* Cu4AlGa3O8 (space group P-3m1): DFT-PBEsol mean electron mass 0.55 m_e
* Fe2MnNi3 (space group P4/mmm): MACE-MPA-0 (machine-learned potential) lowest optical phonon at the zone centre (negative if imaginary) 101.2 cm⁻¹
* FLi (space group I4/mmm): rev-vdW-DF2 volume 10.4 Å³/atom; vs measured: FLi (Fm-3m): volume 8.17 Å³/atom (diffraction)
* GeO4Si (space group P21), +2.25% shear, axes [001] and [010]: DFT-PBE calculated band gap 3.99 eV
* ClCsIK (space group P4/mmm), at 2 GPa: WC mean electron mass 0.39 m_e
* chalcopyrite CuGaSe2 (space group I-42d), +1.6% biaxial strain in the (001) plane, other dimensions held: DFT-PBEsol (remark: doubtful) energy relative to the unstrained cell 4.990 meV/atom
* Ti3Nb3Al2C4 (space group P-3m1), +1% biaxial strain in the (0001) plane: DFT-r2SCAN lattice constant a 3.128 Å, lattice constant c 18.80 Å, density 5.466 g/cm³, mean distance to the nearest neighbour 2.276 Å, shortest distance from Al to its first shell of neighbours 2.887 Å, longest distance from Al to its first shell of neighbours 3.128 Å
* BrNSn2, two-dimensional (2D) nanosheet, uniaxial ΔL/L0 = +1.6% along the in-plane direction orthogonal to a shortest lattice vector: HSE06@PBE electron affinity 4.58 eV
* D022 Al3Ta (space group I4/mmm): PET-OMat-S (machine-learned potential) (remark: without LO-TO splitting) top optical phonon 348 cm-1
* F3LiNb (space group R-3): MS2 (remark: doubtful: the gap is so narrow that the bands may be crossed or inverted) calculated band gap 0.10 eV
* Pt3S2Se3Te, two-dimensional (2D) nanosheet, under an in-plane biaxial strain of -1%: rSCAN ionization energy 5.90 eV
* B2 CoTi: DFT-r2SCAN volume 13.3 Å³/atom